{"compound": "trigonal MoS2Se2Ti", "space_group": "P3m1, #156", "system": "(0001)-plane biaxial strain: +4.5%", "method": "rVV10", "unit cell dimension a [Å]": 3.514, "lattice parameter c [Å]": 12.28, "crystallographic density Dx [g/cm³]": 4.628, "average nearest-neighbor distance ⟨dNN⟩ [Å]": 2.531, "shortest S–neighbor distance in the first coordination shell [Å]": 2.459, "longest S–X distance (X = first-shell neighbor) [Å]": 2.500}
{"compound": "PdCoSi2", "space_group": "P21/m", "system": "+1.5% uniaxial strain along [100]", "method": "DFT (PBE)", "unit cell dimension a [Å]": 5.492, "lattice parameter b [Å]": 3.247, "lattice parameter c [Å]": 6.007, "crystallographic density Dx [g/cm³]": 6.868, "average nearest-neighbor distance ⟨dNN⟩ [Å]": 2.330, "shortest Si–neighbor distance in the first coordination shell [Å]": 2.274}
{"compound": "tetragonal HfTiO4 (hafnium titanium oxide)", "space_group": "I-4m2, #119", "system": "(001)-plane biaxial strain: -1.6%", "method": "DFT (PBEsol)", "unit cell dimension a [Å]": 3.823, "lattice parameter c [Å]": 10.27, "crystallographic density Dx [g/cm³]": 6.427, "average nearest-neighbor distance ⟨dNN⟩ [Å]": 1.970, "shortest Hf–neighbor distance in the first coordination shell [Å]": 2.000, "longest Hf–X distance (X = first-shell neighbor) [Å]": 2.162, "observed": "unstrained HfTiO4 (Pbcn): density 7.21 g/cm³"}
{"compound": "ZrTiO4", "space_group": "I-4m2", "system": "+4.5% biaxial strain in the (001) plane", "method": "DFT (PBE)", "unit cell dimension a [Å]": 4.096, "lattice parameter c [Å]": 9.753, "crystallographic density Dx [g/cm³]": 4.123, "average nearest-neighbor distance ⟨dNN⟩ [Å]": 2.017, "shortest Ti–neighbor distance in the first coordination shell [Å]": 1.951, "longest Ti–X distance (X = first-shell neighbor) [Å]": 2.071, "observed": "unstrained ZrTiO4 (orthorhombic, Pbcn): density 5.06 g/cm³"}
{"compound": "orthorhombic GeO6Si2", "space_group": "C222, #21", "system": "under 2 GPa", "method": "DFT (PBE)", "unit cell dimension a [Å]": 5.142, "lattice parameter b [Å]": 9.025, "lattice parameter c [Å]": 5.679, "crystallographic density Dx [g/cm³]": 2.833, "average nearest-neighbor distance ⟨dNN⟩ [Å]": 1.632, "volumetric change [%]": -1.696}
{"compound": "monoclinic MgMn2F10 (magnesium manganese fluoride)", "space_group": "C2, #5", "method": "PBE+U", "unit cell dimension a [Å]": 8.465, "lattice parameter b [Å]": 6.192, "lattice parameter c [Å]": 7.379, "conventional unit-cell parameter β [degrees]": 116.0}
{"compound": "orthorhombic HfWO4 (hafnium tungsten oxide)", "space_group": "Cmmm, #65", "system": "(001)-plane biaxial strain: -0.5%", "method": "DFT (r2SCAN)", "unit cell dimension a [Å]": 6.733, "lattice parameter b [Å]": 6.893, "lattice parameter c [Å]": 3.077, "crystallographic density Dx [g/cm³]": 9.915, "average nearest-neighbor distance ⟨dNN⟩ [Å]": 2.024, "shortest W–neighbor distance in the first coordination shell [Å]": 1.992}
{"compound": "trigonal Mo2SeTe3", "space_group": "P3m1, #156", "method": "rVV10", "unit cell dimension a [Å]": 3.537, "lattice parameter c [Å]": 27.89, "crystallographic density Dx [g/cm³]": 7.185, "average nearest-neighbor distance ⟨dNN⟩ [Å]": 2.704}
{"compound": "ZrTa2", "space_group": "I4/mmm", "method": "DFT (PBEsol)", "unit cell dimension a [Å]": 3.348, "lattice parameter c [Å]": 10.25, "crystallographic density Dx [g/cm³]": 13.10, "average nearest-neighbor distance ⟨dNN⟩ [Å]": 2.845}
{"compound": "Cu4In3GaO8", "space_group": "P2/m", "system": "+2% uniaxial strain along [100]", "method": "DFT (PBEsol)", "unit cell dimension a [Å]": 5.706, "lattice parameter b [Å]": 3.203, "lattice parameter c [Å]": 11.48, "crystallographic density Dx [g/cm³]": 6.306, "average nearest-neighbor distance ⟨dNN⟩ [Å]": 1.904, "shortest Ga–neighbor distance in the first coordination shell [Å]": 2.021}
{"compound": "orthorhombic HfTiGe2 (hafnium titanium germanide)", "space_group": "Amm2, #38", "method": "DFT (PBEsol)", "unit cell dimension a [Å]": 7.462, "lattice parameter b [Å]": 3.799, "lattice parameter c [Å]": 4.773, "crystallographic density Dx [g/cm³]": 9.122, "average nearest-neighbor distance ⟨dNN⟩ [Å]": 2.635}
{"compound": "tetragonal Pt-Ni-Cu compound PtNiCu6", "space_group": "P4/mmm, #123", "system": "(001)-plane biaxial strain: +4.5%", "method": "DFT (PBE)", "unit cell dimension a [Å]": 3.847, "lattice parameter c [Å]": 6.747, "crystallographic density Dx [g/cm³]": 10.56, "average nearest-neighbor distance ⟨dNN⟩ [Å]": 2.532, "shortest Cu–neighbor distance in the first coordination shell [Å]": 2.506, "longest Cu–X distance (X = first-shell neighbor) [Å]": 2.720}
{"compound": "monoclinic Ge3Se4Sn", "space_group": "Pm, #6", "method": "rev-vdW-DF2", "unit cell dimension a [Å]": 4.418, "lattice parameter b [Å]": 3.963, "lattice parameter c [Å]": 11.21, "crystallographic density Dx [g/cm³]": 5.521, "average nearest-neighbor distance ⟨dNN⟩ [Å]": 2.615, "conventional unit-cell parameter β [degrees]": 90.41}
{"compound": "orthorhombic CsPdCrF6 (cesium palladium chromium fluoride)", "space_group": "Imma, #74", "method": "PBE+U", "unit cell dimension a [Å]": 7.619, "lattice parameter b [Å]": 7.631, "lattice parameter c [Å]": 10.69}
{"compound": "AuSbS2", "space_group": "P3m1", "method": "DFT (PBEsol)", "unit cell dimension a [Å]": 4.458, "lattice parameter c [Å]": 5.853, "crystallographic density Dx [g/cm³]": 6.312, "average nearest-neighbor distance ⟨dNN⟩ [Å]": 2.434}
{"compound": "monoclinic GeHf2Si3Ti2", "space_group": "Pm, #6", "method": "DFT (PBEsol)", "unit cell dimension a [Å]": 5.136, "lattice parameter b [Å]": 3.663, "lattice parameter c [Å]": 7.241, "crystallographic density Dx [g/cm³]": 7.938, "average nearest-neighbor distance ⟨dNN⟩ [Å]": 2.521, "conventional unit-cell parameter β [degrees]": 110.6}
{"compound": "tetragonal Sr2CdSn3O9 (strontium cadmium tin oxide)", "space_group": "P4/mmm, #123", "system": "under 4.5 GPa", "method": "DFT (r2SCAN)", "unit cell dimension a [Å]": 4.016, "lattice parameter c [Å]": 12.03, "crystallographic density Dx [g/cm³]": 6.741, "average nearest-neighbor distance ⟨dNN⟩ [Å]": 2.168, "mean distance between the cadmium site and the 12 closest atoms [Å]": 2.822}
{"compound": "trigonal CaMg2Sb2 (calcium magnesium antimonide)", "space_group": "P-3m1, #164", "system": "(0001)-plane biaxial strain: -0.75%", "method": "DFT (PBEsol)", "unit cell dimension a [Å]": 4.608, "lattice parameter c [Å]": 7.501, "crystallographic density Dx [g/cm³]": 4.000, "average nearest-neighbor distance ⟨dNN⟩ [Å]": 2.906, "shortest Mg–neighbor distance in the first coordination shell [Å]": 2.828, "longest Mg–X distance (X = first-shell neighbor) [Å]": 2.916, "observed": "unstrained CaMg2Sb2 (Al2CaSi2 type, P-3m1): density 3.95 g/cm³ (direct density measurement); unstrained CaMg2Sb2 (P-3m1): a = 4.649, c = 7.561 Å (polycrystal, powder X-ray diffraction)"}
{"compound": "hexagonal P2S3Zr3", "space_group": "P-62m, #189", "system": "under uniaxial strain of -0.5% in the [0001] direction", "method": "DFT (PBEsol)", "unit cell dimension a [Å]": 7.066, "lattice parameter c [Å]": 3.525, "crystallographic density Dx [g/cm³]": 4.704, "average nearest-neighbor distance ⟨dNN⟩ [Å]": 2.552, "shortest Zr–neighbor distance in the first coordination shell [Å]": 2.474, "longest Zr–X distance (X = first-shell neighbor) [Å]": 2.785}
{"compound": "hexagonal HgS (mercury sulfide)", "space_group": "P6_3mc, #186", "system": "(0001)-plane biaxial strain: +1.5%", "method": "DFT (PBEsol)", "unit cell dimension a [Å]": 4.228, "lattice parameter c [Å]": 13.41, "crystallographic density Dx [g/cm³]": 7.445, "average nearest-neighbor distance ⟨dNN⟩ [Å]": 2.563, "shortest Hg–neighbor distance in the first coordination shell [Å]": 2.563, "longest Hg–X distance (X = first-shell neighbor) [Å]": 2.572, "observed": "unstrained HgS (cinnabar, P3121): density 8.187 g/cm³ (298 K, X-ray density)"}
{"compound": "triclinic Hf4O7S", "space_group": "P1, #1", "system": "under uniaxial strain of +2% in the [010] direction", "method": "DFT-LDA", "unit cell dimension a [Å]": 5.083, "lattice parameter b [Å]": 5.250, "lattice parameter c [Å]": 5.279, "crystallographic density Dx [g/cm³]": 10.27, "average nearest-neighbor distance ⟨dNN⟩ [Å]": 2.093, "shortest Hf–neighbor distance in the first coordination shell [Å]": 2.000}
{"compound": "orthorhombic Hf-Zr-Ni-Al compound HfZrNi2Al2", "space_group": "Amm2, #38", "method": "DFT (PBEsol)", "unit cell dimension a [Å]": 6.860, "lattice parameter b [Å]": 11.83, "lattice parameter c [Å]": 6.829, "crystallographic density Dx [g/cm³]": 7.931, "average nearest-neighbor distance ⟨dNN⟩ [Å]": 2.549, "shortest Zr–neighbor distance in the first coordination shell [Å]": 2.669}
{"compound": "rhombohedral Mn2Ag4GaSi (manganese silver gallium silicide)", "space_group": "R-3m, #166", "method": "DFT (PBE)", "unit cell dimension a [Å]": 4.530, "lattice parameter c [Å]": 22.17, "crystallographic density Dx [g/cm³]": 8.084, "average nearest-neighbor distance ⟨dNN⟩ [Å]": 2.761}
{"compound": "orthorhombic Al-Co-Pt-Ni compound AlCoPtNi", "space_group": "Pmmm, #47", "system": "under uniaxial strain of +2% in the [001] direction", "method": "DFT (PBEsol)", "unit cell dimension a [Å]": 3.579, "lattice parameter b [Å]": 3.653, "lattice parameter c [Å]": 3.778, "crystallographic density Dx [g/cm³]": 11.42, "average nearest-neighbor distance ⟨dNN⟩ [Å]": 2.557, "shortest Al–neighbor distance in the first coordination shell [Å]": 2.557}
{"compound": "orthorhombic Hf3ZrN4 (hafnium zirconium nitride)", "space_group": "Imm2, #44", "method": "DFT (r2SCAN)", "unit cell dimension a [Å]": 3.147, "lattice parameter b [Å]": 10.86, "lattice parameter c [Å]": 5.452, "crystallographic density Dx [g/cm³]": 12.17, "average nearest-neighbor distance ⟨dNN⟩ [Å]": 2.256, "shortest Hf–neighbor distance in the first coordination shell [Å]": 2.249}
{"compound": "monoclinic GeN8Si5", "space_group": "Cc, #9", "method": "DFT (PBE)", "unit cell dimension a [Å]": 7.865, "lattice parameter b [Å]": 13.67, "lattice parameter c [Å]": 5.719, "crystallographic density Dx [g/cm³]": 3.512, "average nearest-neighbor distance ⟨dNN⟩ [Å]": 1.747, "conventional unit-cell parameter β [degrees]": 90.62}
{"compound": "Cd2Zn2S3Se", "space_group": "P3m1", "method": "DFT (r2SCAN)", "unit cell dimension a [Å]": 4.020, "lattice parameter c [Å]": 13.27, "crystallographic density Dx [g/cm³]": 4.745, "average nearest-neighbor distance ⟨dNN⟩ [Å]": 2.435}
{"compound": "hexagonal Mn2PbSb", "space_group": "P-6m2, #187", "system": "(0001)-plane biaxial strain: -1%", "method": "DFT (PBE)", "unit cell dimension a [Å]": 4.094, "lattice parameter c [Å]": 5.802, "crystallographic density Dx [g/cm³]": 8.652, "average nearest-neighbor distance ⟨dNN⟩ [Å]": 2.763, "shortest Pb–neighbor distance in the first coordination shell [Å]": 2.795, "longest Pb–X distance (X = first-shell neighbor) [Å]": 2.795}
{"compound": "monoclinic LaYTa2O8 (lanthanum yttrium tantalum oxide)", "space_group": "P2, #3", "system": "(010)-plane biaxial strain: +2%", "method": "DFT (PBEsol)", "unit cell dimension a [Å]": 5.302, "lattice parameter b [Å]": 5.444, "lattice parameter c [Å]": 5.486, "crystallographic density Dx [g/cm³]": 7.581, "average nearest-neighbor distance ⟨dNN⟩ [Å]": 2.007, "shortest Ta–neighbor distance in the first coordination shell [Å]": 1.877}
{"compound": "CuGaO2", "space_group": "P4mm", "method": "PBE+D3(BJ)", "unit cell dimension a [Å]": 3.935, "crystallographic density Dx [g/cm³]": 5.568, "average nearest-neighbor distance ⟨dNN⟩ [Å]": 1.996, "observed": "CuGaO2 (R-3m): density 6.034 g/cm³ (X-ray)"}
{"compound": "tetragonal AsBaFe2P", "space_group": "I4mm, #107", "system": "(110)-plane biaxial strain: +3%", "method": "DFT (PBEsol)", "unit cell dimension a [Å]": 3.861, "lattice parameter c [Å]": 12.63, "crystallographic density Dx [g/cm³]": 6.266, "average nearest-neighbor distance ⟨dNN⟩ [Å]": 2.441, "shortest Ba–neighbor distance in the first coordination shell [Å]": 3.325, "longest Ba–X distance (X = first-shell neighbor) [Å]": 4.332}
{"compound": "monoclinic Sn3Ge (tin germanide)", "space_group": "C2/m, #12", "method": "DFT (PBEsol)", "unit cell dimension a [Å]": 11.36, "lattice parameter b [Å]": 11.19, "lattice parameter c [Å]": 3.107, "crystallographic density Dx [g/cm³]": 7.209, "average nearest-neighbor distance ⟨dNN⟩ [Å]": 2.803, "conventional unit-cell parameter β [degrees]": 90.09}